Calculated properties

Within optB86b-vdW, tetragonal BiOI (P4/nmm) is found to have a V/N of 24.7 Å^3/atom. Experiment gives BiOI (P4/nmm) a volume of 24.34 Å³/atom (295 K, diffraction).
Within DFT-r2SCAN, Na3ScO3 (Pm-3m) is found to have a V/N of 12.7 Å^3/atom.
Within DFT-r2SCAN, UNiSi2 (Cmcm) is found to have a magnetization M of 0.00 μ_B/atom. Measurements on UNiSi2 (Cmcm) find a saturation moment per atom of 0.28 μB (CeNiSi2 type).
Be3Ti7N9 (R3m) was studied in DFT-r2SCAN, where its formation enthalpy equals -1.71 eV/atom.
CsCaP (P4/nmm) was studied in DFT-HSE06, where its calculated energy band gap equals 2.37 eV.
Within r2SCAN+U+rVV10, Ba2Cr(BO3)2 (C2/m) is found to have a V/N of 13.2 Å^3/atom.
CaCo2Zn2 (I4/mmm) was studied in DFT-r2SCAN, where its formation enthalpy equals 0.11 eV/atom.
Within DFT-PBE, Sc3V2Si4 (P21/c) is found to have a V/N of 16.2 Å^3/atom.
CsTlO2 (R-3m) was studied in PBEsol, Reuss's bound at 300 K, where its PBEsol Reuss bulk modulus K_R at 300 K equals 72 GPa.
Within r2SCAN+rVV10, K3Ca2Y3Se8 (Pm) is found to have a first-stage gravimetric selenium release capacity of 43.2 %.
Within DFT-r2SCAN, Ti2CoGa (Fm-3m) is found to have a K_0 of 148 GPa.
Within r2SCAN+U, manganese dioxide (MnO2) (Pa-3) is found to have a magnetization M of 0.00 μ_B/atom.
Within HSEsol, ZrICl (Pnma) is found to have a calculated energy band gap of 1.03 eV.
Li2CuF4 (Cmce) was studied in DFT-r2SCAN, where its maximum local magnetic moment equals 0.73 μB, its J_s equals 0.00 T and its energetic preference for ferromagnetism over the lowest-lying alternative ordering equals -71 meV per magnetic atom.
PdB2F8 (P-3) was studied in the learned potential PET-MAD, at its own relaxed structure and not DFT's, where its MLIP-relaxed volume equals 12.33 Å^3/atom, its MLIP formation energy (MLIP-relaxed structures) equals -2.470 eV/atom and its energy relative to competing phases from a machine-learning potential at its own optimized geometries equals 75 meV per atom.
Within DFT-r2SCAN, CsGaTeSe (Immm) is found to have a V/N of 39.0 Å^3/atom.
Within DFT-HSE06, TlF (Cmcm) is found to have a calculated energy band gap of 2.88 eV.
BaAl2Se4 (Cccm) was studied in DFT-r2SCAN, where its magnetization M equals 0.00 μ_B/atom.
Within r2SCAN+rVV10, ZnIr2S4 (Fd-3m) is found to have a density ρ of 7.77 g/cm³, a signed distance to the hull of all other phases (positive above) of 18 meV per atom and a cohesive energy of 4.80 eV/atom.
KAuHfTe3 (P21/m) was studied in DFT-r2SCAN, where its magnetization M equals 0.00 μ_B/atom.
CeRe2SiC (Cmcm) was studied in DFT-r2SCAN, where its magnetization M equals 0.00 μ_B/atom.
CLYC (CLYC) was studied in PBE0, where its magnetization M equals 0.00 μ_B/atom.
Rb3MnF7 (P4/mbm) was studied in r2SCAN+U (remark: the magnetic order is undecided), where its magnetization M equals 0.27 μ_B/atom.
Within r2SCAN+rVV10, Lu2CdSe4 (Fd-3m) (gap: G0W0, wavelength: 589, thickness: 500) is found to have a calculated Kane parameter E_p for the transition across the lowest direct bandgap of 1.79 eV.